Compound; Symmetry; Theory; ΔHf [eV per atom]; measured
Ba4SbTe2F7; P3m1; HSE06+D3; -3.2; -
RhCaSi2; Cmcm; PBEsol; -0.8; -
β-HfNI; -; HSE06+D3; -1.6; -
Ru2TbSb; Fm-3m; r²SCAN; -0.5; -
TiGeF6; R-3; r2SCAN+rVV10; -3.1; -
RuCuBe2; P4/mmm; r²SCAN; -0.3; -
defect pyrochlore TaKO3; -; r²SCAN; -2.9; TaKO3 (perovskite, Pm-3m): formation enthalpy -1408 kJ/mol (powder, calorimetry)
CsBiBr4; P4/nbm; r2SCAN+rVV10; -1.1; -
Sn3O4; Pccn; r²SCAN; -1.6; -
Sn3BaLi; I4mm; r²SCAN; -0.5; -
Tl8B2Se6BrCl; R3m; r²SCAN; -0.5; -
Sc2SnI2; R-3m; r2SCAN+rVV10; -1.1; -
CaV2O6; C2/m; r2SCAN+rVV10; -2.9; formation enthalpy -2329.3 kJ/mol (single crystal, 298 K)
Sr3OI3Br; P-1; r2SCAN+rVV10; -2.3; -
InOBr; Pmmn; r²SCAN; -1.5; -
V3Ca2CsO10; P4/mmm; r²SCAN; -2.8; -
lime (CaO); -; r²SCAN; -3.2; formation enthalpy -641 kJ/mol (298 K)
Ac2NaCsO4; P3m1; r²SCAN; -2.7; -
ZrSe2; P-3m1; HSE06+D3; -1.5; -
rucklidgeite (Bi2PbTe4); R-3m; r2SCAN+rVV10; -0.3; formation enthalpy -168.5 kJ/mol, or -0.2495 eV/atom (298 K)
Cu2Sr2Se; R-3m; r²SCAN; -0.9; -
YCBr; C2/m; r²SCAN; -1.3; -
BiPtLi; F-43m; PBEsol; -0.4; -
HgCsSb; P-6m2; optB86b-vdW; -0.4; -